Relaxed structures from a DFT study of K on Cd's site in CdTe (F-43m)

They can include metastable forms and reference structures, such as a clean host or a free molecule. Learned potentials proposed many of the starting structures, and made any amorphous part.

A periodic cell (Cd26KTe27, charge +1), relaxed in r2SCAN+rVV10:
54
Lattice="9.7754 0 -9.7754 0 9.7754 -9.7754 9.7754 9.7754 0" pbc="T T T"
Cd 12.826 12.846 -19.524
Te 11.159 11.069 -18.162
Te 14.548 14.409 -17.946
Te 16.987 17.658 -16.991
Cd 9.796 12.841 -16.487
Cd 12.936 9.886 -16.39
Cd 12.965 16.09 -16.361
Cd 9.616 6.563 -15.981
Te 11.379 14.41 -14.778
Te 14.659 11.282 -14.664
Te 14.675 17.69 -14.679
Te 11.375 8.243 -14.625
Te 17.944 14.416 -14.554
Te 8.167 11.627 -14.464
Cd 13.055 12.943 -13.055
Cd 12.983 6.606 -12.979
Cd 9.738 9.813 -12.953
Cd 16.362 16.094 -12.964
Cd 16.386 9.882 -12.94
Cd 19.529 12.852 -12.837
Te 12.329 17.657 -12.338
Te 11.407 4.855 -11.409
Te 8.13 8.088 -11.416
Te 14.626 8.24 -11.372
Te 5.082 11.631 -11.371
Te 14.77 14.418 -11.382
Te 11.339 11.48 -11.339
Te 8.264 15.107 -11.282
Te 18.159 11.077 -11.171
Cd 3.567 6.572 -9.938
Cd 9.778 6.48 -9.771
Cd 6.597 9.816 -9.807
Cd 16.498 12.858 -9.808
Cd 9.781 13.233 -9.764
K 9.772 18.06 -9.788
Cd 12.963 9.819 -9.732
Cd 15.984 6.554 -9.615
Te 11.288 15.122 -8.263
Te 4.926 8.241 -8.172
Te 8.217 11.476 -8.203
Te 14.472 11.641 -8.179
Te 8.144 4.853 -8.141
Te 11.42 8.092 -8.13
Cd 3.155 3.693 -6.622
Cd 6.573 6.603 -6.567
Cd 9.822 9.814 -6.577
Cd 6.496 12.94 -6.495
Cd 6.396 0.662 -6.403
Te 11.389 11.631 -5.077
Te 4.887 5.074 -4.886
Te 8.178 8.235 -4.92
Cd 9.936 6.552 -3.56
Cd 3.382 0.651 -3.369
Cd 6.619 3.686 -3.149

A periodic cell (Cd26KTe27, net moment 1 μB), relaxed in r2SCAN+rVV10 with forces of up to 0.11 eV/Å left:
54
Lattice="9.7754 0 -9.7754 0 9.7754 -9.7754 9.7754 9.7754 0" pbc="T T T"
Te 11.192 11.167 -18.133
Te 14.535 14.53 -17.921
Te 17.363 17.644 -17.363
Cd 12.949 9.921 -16.378
Cd 16.267 13.052 -16.264
Cd 9.716 6.507 -16.093
Te 11.403 14.537 -14.785
Te 11.409 8.212 -14.659
Te 14.656 11.362 -14.669
Te 14.666 17.918 -14.665
Te 8.172 11.534 -14.59
Te 17.921 14.536 -14.541
Cd 13.062 13.052 -13.06
Cd 6.536 6.511 -13.014
Cd 13.021 6.587 -13.015
Cd 9.77 9.819 -13.013
Cd 16.368 9.924 -12.958
Cd 9.738 3.164 -12.866
Te 11.95 17.659 -11.95
Te 11.41 4.902 -11.406
Te 8.149 8.161 -11.402
Te 14.663 8.212 -11.406
Te 4.965 11.537 -11.377
Te 11.395 11.462 -11.394
Te 14.778 14.543 -11.404
Te 8.205 14.875 -11.343
Te 18.115 11.188 -11.211
Cd 6.687 3.174 -9.821
Cd 3.451 6.515 -9.834
Cd 9.781 6.531 -9.77
Cd 6.54 9.819 -9.778
Cd 13.022 9.823 -9.765
Cd 9.779 13.113 -9.772
K 9.742 18.297 -9.793
Cd 12.86 3.152 -9.729
Cd 16.094 6.5 -9.71
Te 8.159 11.462 -8.152
Te 14.596 11.541 -8.173
Te 11.345 14.879 -8.204
Te 8.148 4.903 -8.14
Te 4.894 8.212 -8.139
Te 11.406 8.168 -8.145
Cd 9.825 3.155 -6.686
Cd 3.208 3.461 -6.569
Cd 13.018 6.51 -6.532
Cd 6.538 6.587 -6.528
Cd 9.788 9.823 -6.527
Cd 6.402 0.328 -6.401
Te 11.389 11.534 -4.955
Te 4.888 4.976 -4.887
Te 8.146 8.213 -4.887
Cd 3.385 0.321 -3.37
Cd 9.84 6.506 -3.449
Cd 6.571 3.46 -3.206

A periodic cell (Cd26KTe27, charge +1), relaxed in r2SCAN+rVV10:
54
Lattice="9.7754 0 -9.7754 0 9.7754 -9.7754 9.7754 9.7754 0" pbc="T T T"
Te 11.144 11.069 -18.158
Te 14.528 14.386 -17.94
Te 16.989 17.681 -16.987
Cd 9.851 12.888 -16.485
Cd 12.935 9.897 -16.391
Cd 12.979 16.109 -16.351
Cd 9.628 6.514 -15.945
Te 14.851 17.715 -14.855
Te 11.382 14.469 -14.749
Te 11.376 8.235 -14.629
Te 14.637 11.293 -14.644
Te 8.215 11.648 -14.467
Te 17.937 14.39 -14.527
Cd 12.987 6.595 -12.986
Cd 9.744 9.802 -12.951
Cd 13.041 12.971 -13.041
Cd 16.347 16.11 -12.976
Cd 16.381 9.899 -12.937
Te 12.191 17.684 -12.19
Te 11.417 4.838 -11.411
Te 8.136 8.075 -11.418
Te 14.629 8.23 -11.375
Te 5.081 11.573 -11.395
Te 14.741 14.47 -11.382
Te 11.336 11.482 -11.337
Te 8.236 15.075 -11.266
Te 18.146 11.075 -11.152
Cd 3.514 6.587 -9.906
Cd 16.486 12.897 -9.851
Cd 9.777 6.456 -9.772
Cd 6.589 9.78 -9.795
Cd 3.059 12.802 -9.777
Cd 12.955 9.801 -9.745
Cd 9.758 13.205 -9.744
K 9.736 18.056 -9.748
Cd 15.953 6.513 -9.624
Te 8.196 11.447 -8.184
Te 14.469 11.647 -8.22
Te 11.272 15.081 -8.229
Te 8.139 4.845 -8.137
Te 11.417 8.079 -8.137
Te 4.918 8.226 -8.145
Cd 3.148 3.645 -6.605
Cd 6.562 6.584 -6.55
Cd 9.809 9.781 -6.571
Cd 6.461 0.767 -6.461
Cd 6.488 12.934 -6.484
Te 11.404 11.571 -5.063
Te 4.88 5.038 -4.881
Te 8.151 8.225 -4.908
Cd 9.913 6.581 -3.509
Cd 3.423 0.528 -3.407
Cd 6.61 3.655 -3.142
Cd 9.779 12.812 -3.052

A periodic cell (Cd26KTe27, net moment 1 μB), relaxed in r2SCAN+rVV10 with forces of up to 0.14 eV/Å left:
54
Lattice="9.7754 0 -9.7754 0 9.7754 -9.7754 9.7754 9.7754 0" pbc="T T T"
Cd 12.978 12.975 -19.45
Cd 16.354 16.328 -19.461
Te 18.047 18.09 -18.153
Te 11.229 11.266 -18.125
Te 14.657 14.654 -17.958
Cd 12.889 9.802 -16.447
Cd 6.68 9.695 -16.341
Cd 9.856 12.909 -16.349
Cd 13.063 16.284 -16.297
Te 17.94 14.801 -14.864
Te 14.536 11.391 -14.84
Te 11.408 8.127 -14.702
Te 8.158 11.398 -14.652
Te 11.418 14.59 -14.745
Te 14.751 17.907 -14.74
Cd 9.739 3.498 -13.119
Cd 9.799 9.766 -13.056
Cd 16.095 9.791 -13.123
Cd 13.04 13.014 -13.076
Cd 16.335 16.285 -13.076
Cd 13.007 6.548 -13.007
Cd 3.422 9.697 -13
Cd 6.552 13.019 -12.975
Cd 9.846 16.166 -13.023
Te 17.243 12.072 -11.867
Te 11.836 17.484 -11.546
Te 11.414 4.887 -11.36
Te 8.161 8.125 -11.416
Te 14.673 8.124 -11.371
Te 11.436 11.376 -11.409
Te 8.171 14.642 -11.351
Te 14.724 14.6 -11.423
Te 4.909 11.4 -11.341
Cd 9.79 6.553 -9.75
Cd 6.558 9.757 -9.757
Cd 13.065 9.792 -9.751
Cd 9.824 13.007 -9.762
Cd 6.489 3.307 -9.45
Cd 3.417 6.383 -9.533
Te 4.983 8.131 -8.051
Te 11.416 8.163 -8.106
Te 8.185 11.375 -8.116
Te 11.441 14.568 -8.055
Te 8.208 4.944 -8.026
Te 14.639 11.351 -8.005
Cd 9.77 16.455 -6.712
Cd 6.515 13.044 -6.545
Cd 6.578 6.543 -6.355
Cd 9.812 9.798 -6.447
Cd 3.248 3.206 -6.337
Te 4.905 4.878 -4.799
Te 8.216 8.183 -4.727
Te 11.378 11.349 -4.678
K 9.637 9.943 -1.168

A periodic cell (Cd26KTe27, net moment 1 μB), relaxed in r2SCAN+rVV10:
54
Lattice="9.7754 0 -9.7754 0 9.7754 -9.7754 9.7754 9.7754 0" pbc="T T T"
Cd 12.884 12.853 -19.482
Te 11.084 11.188 -18.158
Te 14.502 14.534 -17.909
Te 17.677 17.368 -17.365
Cd 12.84 9.843 -16.469
Cd 9.855 12.951 -16.393
Cd 16.24 13.032 -16.28
Cd 6.537 9.721 -16.1
Te 14.484 11.394 -14.793
Te 11.338 14.636 -14.692
Te 11.521 8.162 -14.555
Te 8.21 11.413 -14.629
Te 17.903 14.628 -14.623
Te 14.561 17.906 -14.577
Cd 13.003 13.062 -13.056
Cd 6.482 6.532 -13.001
Cd 9.798 9.778 -12.979
Cd 6.583 13.046 -12.988
Cd 9.875 16.346 -12.997
Cd 3.208 9.733 -12.895
Te 17.599 11.984 -11.99
Te 11.534 4.968 -11.355
Te 8.131 8.148 -11.389
Te 4.888 11.425 -11.397
Te 11.445 11.397 -11.363
Te 8.203 14.679 -11.371
Te 14.524 14.755 -11.402
Te 14.854 8.201 -11.32
Te 11.247 18.051 -11.293
K 18.321 9.61 -9.965
Cd 6.502 3.461 -9.822
Cd 9.797 6.562 -9.773
Cd 3.158 6.656 -9.806
Cd 6.49 9.797 -9.757
Cd 13.11 9.81 -9.742
Cd 9.802 13.039 -9.73
Cd 6.463 16.107 -9.674
Te 14.892 11.348 -8.178
Te 8.189 4.917 -8.133
Te 4.854 8.163 -8.133
Te 11.437 8.182 -8.148
Te 8.134 11.417 -8.128
Te 11.532 14.588 -8.128
Cd 3.464 3.214 -6.546
Cd 12.999 6.512 -6.493
Cd 6.546 6.579 -6.537
Cd 9.792 9.821 -6.51
Cd 0.309 6.398 -6.358
Te 4.984 4.893 -4.875
Te 8.182 8.16 -4.877
Te 11.548 11.379 -4.941
Cd 6.44 9.848 -3.45
Cd 0.335 3.366 -3.337
Cd 3.452 6.569 -3.194

A periodic cell (Cd26KTe27, charge -1), relaxed in r2SCAN+rVV10:
54
Lattice="9.7754 0 -9.7754 0 9.7754 -9.7754 9.7754 9.7754 0" pbc="T T T"
Cd 12.828 12.841 -19.501
Cd 16.202 16.226 -19.279
Te 11.058 11.076 -18.276
Te 14.514 14.502 -17.927
Te 17.868 17.859 -17.707
Cd 12.829 9.855 -16.5
Cd 9.827 12.834 -16.501
Cd 9.795 6.512 -16.198
Cd 6.524 9.792 -16.2
Te 14.527 11.389 -14.805
Te 11.396 14.506 -14.819
Te 17.897 14.635 -14.667
Te 14.651 17.892 -14.675
Te 11.45 8.167 -14.631
Te 8.174 11.446 -14.623
Cd 16.254 10.092 -13.076
Cd 13.034 13.04 -13.055
Cd 10.03 16.215 -13.125
Cd 9.805 3.361 -13.018
Cd 6.522 6.524 -13.037
Cd 13.122 6.61 -12.965
Cd 3.345 9.785 -13.022
Cd 9.805 9.802 -13.016
Cd 6.588 13.11 -12.96
Te 11.618 17.839 -11.471
Te 11.463 4.94 -11.379
Te 8.154 8.15 -11.406
Te 4.925 11.442 -11.378
Te 11.433 11.422 -11.367
Te 17.947 11.588 -11.4
Te 14.673 14.636 -11.431
Te 14.784 8.211 -11.339
Te 8.203 14.768 -11.341
Cd 6.555 3.356 -9.759
Cd 3.359 6.511 -9.758
Cd 9.803 6.557 -9.756
Cd 6.536 9.796 -9.758
Cd 13.113 9.836 -9.728
Cd 9.826 13.105 -9.734
Te 8.182 4.941 -8.092
Te 4.924 8.169 -8.104
Te 11.432 8.192 -8.127
Te 8.194 11.413 -8.132
Te 14.732 11.458 -8.094
Te 11.463 14.702 -8.091
Cd 3.321 3.308 -6.461
Cd 13.026 6.501 -6.527
Cd 6.508 13.022 -6.53
Cd 6.593 6.611 -6.436
Cd 9.829 9.831 -6.445
Te 4.951 4.943 -4.831
Te 8.214 8.211 -4.77
Te 11.466 11.452 -4.828
K 8.541 8.502 -1.222

A periodic cell (Cd26KTe27, charge -1), relaxed in r2SCAN+rVV10 with forces of up to 0.17 eV/Å left:
54
Lattice="9.7754 0 -9.7754 0 9.7754 -9.7754 9.7754 9.7754 0" pbc="T T T"
Cd 13.005 12.983 -19.445
Cd 16.326 16.282 -19.425
Te 11.272 11.339 -18.031
Te 14.65 14.629 -17.886
Te 17.915 17.929 -17.872
Cd 12.895 9.81 -16.4
Cd 9.799 6.601 -16.324
Cd 9.86 12.987 -16.298
Cd 13.043 16.291 -16.256
Cd 6.562 9.714 -16.212
Cd 16.292 13.051 -16.21
Te 14.52 11.369 -14.777
Te 17.986 14.748 -14.734
Te 11.428 8.148 -14.633
Te 8.166 11.412 -14.626
Te 11.414 14.633 -14.645
Te 14.686 17.878 -14.614
Cd 6.542 6.455 -12.993
Cd 13.058 6.54 -12.999
Cd 3.316 9.718 -12.965
Cd 9.791 9.779 -13.002
Cd 13.08 13.042 -13.003
Cd 6.556 13.051 -12.983
Cd 9.878 16.298 -12.977
Te 17.233 12.089 -12.074
Te 11.447 4.889 -11.356
Te 8.148 8.136 -11.375
Te 4.903 11.421 -11.368
Te 11.419 11.403 -11.365
Te 8.169 14.687 -11.363
Te 11.411 17.961 -11.382
Te 14.696 8.123 -11.341
Te 14.557 14.759 -11.327
K 18.911 10.128 -10.348
Cd 6.443 3.352 -9.686
Cd 9.783 6.52 -9.743
Cd 3.187 6.614 -9.742
Cd 6.52 9.79 -9.735
Cd 13.063 9.798 -9.733
Cd 9.794 13.062 -9.728
Te 8.167 4.884 -8.085
Te 4.883 8.155 -8.108
Te 11.412 8.15 -8.107
Te 8.152 11.414 -8.101
Te 14.704 11.377 -8.071
Te 11.432 14.669 -8.101
Cd 3.281 3.266 -6.478
Cd 6.527 6.549 -6.487
Cd 9.785 9.805 -6.462
Te 4.912 4.889 -4.848
Te 8.177 8.127 -4.835
Te 11.463 11.378 -4.83
Cd 6.392 9.734 -3.355
Cd 0.082 3.341 -3.296

A periodic cell (Cd26KTe27, charge -1), relaxed in r2SCAN+rVV10:
54
Lattice="9.7754 0 -9.7754 0 9.7754 -9.7754 9.7754 9.7754 0" pbc="T T T"
Te 11.279 11.291 -18.046
Te 14.562 14.596 -17.91
Te 17.469 17.5 -17.46
Cd 12.981 9.894 -16.349
Cd 16.277 13.08 -16.274
Cd 13.082 16.353 -16.25
Cd 9.793 6.468 -16.16
Te 11.425 14.604 -14.76
Te 11.407 8.199 -14.654
Te 14.659 11.397 -14.671
Te 8.17 11.489 -14.661
Te 14.657 18.047 -14.663
Te 17.907 14.612 -14.574
Cd 13.054 13.076 -13.052
Cd 16.252 16.363 -13.081
Cd 13.02 6.582 -13.01
Cd 9.759 9.833 -13.026
Cd 16.338 9.895 -12.989
Cd 9.715 3.243 -12.93
Te 11.817 17.562 -11.805
Te 11.4 4.915 -11.397
Te 8.134 8.174 -11.416
Te 14.665 8.198 -11.399
Te 4.89 11.487 -11.383
Te 11.407 11.452 -11.402
Te 14.756 14.611 -11.429
Te 8.155 14.728 -11.402
Te 18.018 11.329 -11.307
Cd 6.622 3.244 -9.835
Cd 3.4 6.475 -9.779
Cd 16.16 6.461 -9.774
Cd 9.779 6.57 -9.772
Cd 6.524 9.836 -9.79
Cd 13.037 9.834 -9.755
Cd 9.781 13.098 -9.77
K 9.696 18.65 -9.791
Cd 12.918 3.22 -9.711
Te 14.668 11.49 -8.168
Te 11.415 14.727 -8.151
Te 8.156 4.915 -8.15
Te 4.897 8.198 -8.147
Te 11.42 8.177 -8.132
Te 8.151 11.452 -8.143
Cd 9.845 3.225 -6.629
Cd 6.502 0.14 -6.494
Cd 3.267 3.331 -6.512
Cd 6.543 6.584 -6.531
Cd 9.799 9.833 -6.513
Te 4.892 4.959 -4.885
Te 8.155 8.197 -4.884
Te 11.384 11.493 -4.885
Cd 9.792 6.472 -3.384
Cd 3.28 0.14 -3.278
Cd 6.52 3.331 -3.256

A periodic cell (Cd63KTe64, net moment 1 μB), relaxed in r2SCAN+rVV10:
128
Lattice="-13.0339 0 13.0339 0 13.0339 13.0339 -13.0339 13.0339 0" pbc="T T T"
Cd -9.821 6.668 3.213
Cd -6.563 3.352 3.262
Cd -3.411 0.259 3.408
Cd -13.106 9.738 3.448
Te -4.894 4.935 4.895
Te -8.151 8.208 4.883
Te -11.41 11.444 4.891
Te -14.646 14.757 4.944
Cd -6.517 0.06 6.516
Cd -9.768 3.352 6.469
Cd -6.516 6.586 6.517
Cd -16.303 9.771 6.54
Cd -9.804 9.807 6.528
Cd -13.052 13.048 6.528
Cd -6.521 13 6.514
Cd -9.775 16.266 6.498
Cd -3.264 3.351 6.563
Cd -13.03 6.421 6.624
Te -8.136 4.936 8.139
Te -11.411 8.149 8.157
Te -4.881 8.209 8.152
Te -14.673 11.41 8.153
Te -8.168 11.413 8.169
Te -17.915 14.701 8.152
Te -11.423 14.684 8.161
Te -14.67 17.999 8.196
Cd -9.618 0.254 9.623
Cd -6.469 3.351 9.77
Cd -9.79 6.525 9.791
Cd -3.213 6.668 9.82
Cd -19.529 9.771 9.766
Cd -13.042 9.781 9.783
Cd -6.527 9.808 9.804
Cd -16.292 13.062 9.776
Cd -9.791 13.06 9.791
Cd -13.041 16.337 9.784
Cd -6.501 16.267 9.773
Te -11.407 4.867 11.409
Te -14.662 8.136 11.405
Te -8.155 8.149 11.412
Te -17.915 11.411 11.395
Te -11.411 11.41 11.413
Te -4.889 11.446 11.41
Te -14.661 14.688 11.407
Te -8.161 14.684 11.424
Te -21.122 14.758 11.422
Te -17.87 17.998 11.398
Te -11.418 17.976 11.419
Te -14.622 21.364 11.448
Cd -19.446 6.427 13.038
Cd -6.629 6.415 13.028
Cd -13.033 6.501 13.034
Cd -22.626 9.745 12.963
Cd -16.284 9.782 13.025
Cd -9.782 9.782 13.042
Cd -19.539 13.049 13.017
Cd -13.034 13.058 13.034
Cd -16.284 16.336 13.028
Cd -9.784 16.336 13.04
Cd -13.035 19.634 13.034
K -13.066 24.783 13.016
Cd -3.454 9.735 13.109
Cd -6.526 13.05 13.052
Cd -22.953 16.184 13.093
Te -24.615 14.442 14.488
Te -17.905 14.684 14.647
Te -4.942 14.762 14.645
Te -11.447 21.362 14.622
Te -14.657 4.867 14.66
Te -17.91 8.15 14.658
Te -11.404 8.137 14.664
Te -21.176 11.446 14.659
Te -14.655 11.411 14.657
Te -8.15 11.411 14.674
Te -11.405 14.687 14.663
Te -21.256 17.825 14.665
Te -14.649 17.976 14.651
Te -8.195 18 14.67
Te -18.05 21.052 14.689
Te -15.225 24.127 15.225
Cd -22.884 13.136 16.218
Cd -26.007 16.186 16.152
Cd -16.275 6.524 16.277
Cd -19.539 9.808 16.264
Cd -13.025 9.782 16.285
Cd -6.54 9.77 16.302
Cd -16.275 13.061 16.278
Cd -9.775 13.062 16.292
Cd -19.572 16.264 16.295
Cd -13.026 16.336 16.285
Cd -22.82 19.524 16.281
Cd -16.317 19.535 16.316
Te -24.437 17.828 17.848
Te -14.656 8.15 17.913
Te -17.899 11.414 17.9
Te -11.394 11.411 17.917
Te -21.189 14.614 17.916
Te -14.642 14.684 17.91
Te -8.15 14.702 17.915
Te -17.933 17.875 17.932
Te -11.396 17.999 17.873
Te -21.185 21.145 17.918
Te -14.69 21.058 18.047
Te -17.972 24.428 17.972
Cd -13.037 6.421 19.443
Cd -16.263 9.81 19.541
Cd -9.766 9.772 19.528
Cd -13.014 13.05 19.543
Cd -16.295 16.266 19.568
Cd -19.552 19.527 19.55
Te -11.415 14.758 21.124
Te -24.412 21.058 21.056
Te -21.126 24.428 21.128
Te -14.657 11.447 21.179
Te -17.922 14.617 21.181
Te -21.171 17.877 21.17
Te -17.919 21.145 21.184
Te -14.666 17.831 21.251
Cd -12.959 9.739 22.62
Cd -22.786 19.537 22.787
Cd -16.282 19.525 22.819
Cd -16.226 13.142 22.875
Cd -13.09 16.193 22.942
Te -23.889 24.141 23.888
Te -17.853 17.835 24.435
Te -21.06 21.063 24.414
Te -14.5 14.461 24.601
Cd -16.156 16.2 26.005

A periodic cell (Cd63KTe64, charge -1), relaxed in r2SCAN+rVV10:
128
Lattice="-13.0339 0 13.0339 0 13.0339 13.0339 -13.0339 13.0339 0" pbc="T T T"
Cd -6.503 6.497 0.015
Cd -6.494 3.265 3.272
Cd -9.768 6.526 3.269
Cd -13.048 9.734 3.343
Cd -16.328 13.02 3.346
Te -4.877 4.905 4.911
Te -8.131 8.149 4.906
Te -11.384 11.407 4.889
Te -14.659 14.687 4.894
Cd -0.024 6.397 6.408
Cd -6.641 12.973 6.396
Cd -6.515 0.02 6.529
Cd -9.765 3.265 6.542
Cd -13.021 6.498 6.532
Cd -6.489 6.545 6.548
Cd -9.775 9.781 6.526
Cd -13.045 13.021 6.493
Cd -16.273 16.305 6.535
Cd -9.807 16.253 6.458
Te -14.671 11.395 8.144
Te -11.413 14.649 8.147
Te -8.127 4.907 8.159
Te -11.4 8.141 8.153
Te -4.858 8.173 8.183
Te -8.134 11.383 8.18
Te -17.918 14.676 8.157
Te -14.665 17.939 8.183
Cd -13.04 3.335 9.758
Cd -9.754 6.538 9.797
Cd -13.04 9.769 9.775
Cd -6.441 9.829 9.835
Cd -22.735 13.019 9.751
Cd -16.295 13.029 9.777
Cd -9.774 13.036 9.779
Cd -19.543 16.304 9.8
Cd -13.022 16.292 9.783
Cd -6.55 16.28 9.76
Cd -9.755 19.504 9.776
Cd -16.243 19.615 9.835
Te -11.375 4.898 11.413
Te -14.671 8.134 11.399
Te -8.117 8.177 11.412
Te -17.927 11.394 11.4
Te -11.403 11.397 11.408
Te -4.777 11.437 11.447
Te -8.136 14.645 11.425
Te -21.181 14.684 11.416
Te -14.662 14.66 11.41
Te -17.895 17.937 11.41
Te -11.411 17.928 11.429
Te -14.636 21.28 11.445
K -1.244 11.758 11.799
Cd -16.309 3.334 13.03
Cd -6.632 6.397 13.018
Cd -13.041 6.495 13.031
Cd -22.73 9.731 13.027
Cd -16.295 9.768 13.03
Cd -19.578 13.019 13.027
Cd -13.03 13.031 13.04
Cd -16.29 16.291 13.049
Cd -9.765 16.295 13.043
Cd -9.768 9.779 13.051
Cd -6.454 13.046 13.055
Cd -23.023 16.083 13.101
Cd -13.026 19.604 13.05
Cd -16.403 22.708 13.311
Te -24.782 14.317 14.326
Te -21.301 17.796 14.611
Te -14.658 4.897 14.698
Te -17.917 8.14 14.67
Te -11.412 8.146 14.662
Te -21.183 11.405 14.689
Te -14.662 11.396 14.666
Te -8.131 11.421 14.664
Te -17.925 14.649 14.659
Te -11.4 14.661 14.672
Te -4.851 14.687 14.692
Te -14.648 17.927 14.663
Te -8.139 17.918 14.684
Te -18.072 21.022 14.73
Te -11.384 21.202 14.691
Te -14.75 24.35 14.879
Cd -23.021 13.1 16.085
Cd -26.006 16.082 16.085
Cd -16.275 6.536 16.317
Cd -19.546 9.78 16.296
Cd -13.023 9.778 16.305
Cd -6.555 9.767 16.319
Cd -16.291 13.035 16.297
Cd -9.765 13.039 16.309
Cd -19.613 16.252 16.265
Cd -13.03 16.294 16.305
Cd -22.843 19.486 16.264
Cd -16.298 19.503 16.322
Te -21.298 14.594 17.809
Te -24.497 17.797 17.807
Te -17.893 11.383 17.935
Te -11.409 11.42 17.942
Te -14.646 14.644 17.935
Te -8.14 14.68 17.931
Te -17.973 17.872 17.898
Te -11.389 17.917 17.93
Te -21.216 21.122 17.894
Te -14.663 8.176 17.954
Te -14.687 21.119 17.964
Te -17.973 24.41 17.965
Cd -9.757 9.766 19.521
Cd -16.31 16.28 19.521
Cd -19.57 19.524 19.539
Cd -16.241 9.828 19.631
Cd -13.019 13.043 19.62
Cd -16.304 22.792 19.556
Te -18.07 14.672 21.036
Te -24.381 21.022 21.036
Te -21.213 17.873 21.136
Te -14.697 17.928 21.137
Te -21.148 24.41 21.138
Te -11.38 14.685 21.218
Te -17.94 21.152 21.167
Te -14.631 11.435 21.297
Cd -16.367 13.316 22.741
Cd -25.807 22.701 22.708
Cd -16.303 19.538 22.801
Cd -19.552 22.792 22.803
Te -14.708 14.85 24.394
Te -17.967 17.926 24.408
Te -21.142 21.117 24.419
Te -24.234 24.343 24.359

A periodic cell (Cd26KTe27, charge -1), relaxed in r2SCAN+rVV10 with forces of up to 0.11 eV/Å left:
54
Lattice="9.7754 0 -9.7754 0 9.7754 -9.7754 9.7754 9.7754 0" pbc="T T T"
Te 11.297 11.329 -18.022
Te 14.566 14.613 -17.934
Te 17.604 17.598 -17.552
Cd 12.985 9.904 -16.349
Cd 16.27 13.084 -16.304
Cd 9.815 6.463 -16.17
Te 11.396 14.605 -14.762
Te 11.422 8.2 -14.665
Te 14.649 11.417 -14.681
Te 8.139 11.48 -14.667
Te 14.657 18.015 -14.691
Te 17.905 14.614 -14.603
Cd 9.746 9.821 -13.057
Cd 13.036 13.086 -13.053
Cd 16.249 16.343 -13.085
Cd 9.718 3.255 -12.952
Cd 13.036 6.586 -13.019
Cd 16.318 9.91 -13.002
Te 11.798 17.567 -11.802
Te 11.401 4.927 -11.42
Te 8.128 8.163 -11.431
Te 14.673 8.2 -11.408
Te 11.391 11.44 -11.422
Te 4.878 11.478 -11.4
Te 14.735 14.616 -11.421
Te 8.135 14.73 -11.405
Te 17.968 11.385 -11.335
K 9.737 18.812 -9.859
Cd 6.59 3.268 -9.804
Cd 3.374 6.486 -9.772
Cd 16.192 6.504 -9.752
Cd 9.771 6.559 -9.782
Cd 6.511 9.822 -9.805
Cd 13.027 9.831 -9.778
Cd 9.766 13.09 -9.79
Cd 12.918 3.236 -9.738
Te 8.141 11.437 -8.16
Te 14.663 11.462 -8.17
Te 11.41 14.706 -8.163
Te 8.14 4.93 -8.141
Te 4.884 8.201 -8.145
Te 11.405 8.177 -8.15
Cd 9.81 3.228 -6.619
Cd 6.506 0.105 -6.51
Cd 3.263 3.307 -6.529
Cd 6.525 6.593 -6.524
Cd 13.053 6.562 -6.496
Cd 9.786 9.825 -6.517
Te 4.877 4.947 -4.902
Te 8.135 8.204 -4.881
Te 11.381 11.481 -4.895
Cd 9.77 6.479 -3.376
Cd 3.283 0.12 -3.301
Cd 6.502 3.334 -3.258

A periodic cell (Cd26KTe27, net moment 1 μB), relaxed in HSE06:
54
Lattice="9.7754 0 -9.7754 0 9.7754 -9.7754 9.7754 9.7754 0" pbc="T T T"
Te 11.214 11.19 -18.111
Te 14.547 14.54 -17.916
Te 17.324 17.624 -17.324
Cd 12.957 9.907 -16.37
Cd 16.269 13.049 -16.267
Cd 9.708 6.505 -16.089
Te 11.409 14.544 -14.775
Te 11.396 8.206 -14.65
Te 14.657 11.368 -14.668
Te 14.667 17.894 -14.666
Te 8.166 11.536 -14.583
Te 17.915 14.545 -14.552
Cd 13.058 13.05 -13.057
Cd 6.54 6.503 -13.01
Cd 13.019 6.586 -13.013
Cd 9.767 9.82 -13.009
Cd 16.361 9.91 -12.965
Cd 9.737 3.17 -12.878
Te 11.988 17.639 -11.988
Te 11.406 4.9 -11.402
Te 8.147 8.16 -11.403
Te 14.653 8.206 -11.394
Te 4.971 11.537 -11.382
Te 11.393 11.466 -11.391
Te 14.769 14.55 -11.411
Te 8.204 14.878 -11.343
Te 18.094 11.212 -11.231
Cd 6.675 3.178 -9.821
Cd 3.456 6.512 -9.842
Cd 9.781 6.531 -9.77
Cd 6.544 9.821 -9.78
Cd 13.018 9.824 -9.762
Cd 9.78 13.119 -9.771
K 9.742 18.276 -9.793
Cd 12.872 3.159 -9.729
Cd 16.089 6.499 -9.703
Te 4.902 8.207 -8.152
Te 8.162 11.466 -8.155
Te 14.588 11.542 -8.167
Te 11.346 14.882 -8.203
Te 8.15 4.9 -8.143
Te 11.409 8.165 -8.144
Cd 9.824 3.161 -6.675
Cd 3.207 3.47 -6.57
Cd 13.014 6.503 -6.536
Cd 6.54 6.586 -6.531
Cd 9.791 9.823 -6.532
Cd 6.393 0.336 -6.392
Te 11.393 11.537 -4.963
Te 4.889 4.978 -4.888
Te 8.158 8.207 -4.895
Cd 9.847 6.503 -3.454
Cd 3.394 0.33 -3.381
Cd 6.572 3.469 -3.204
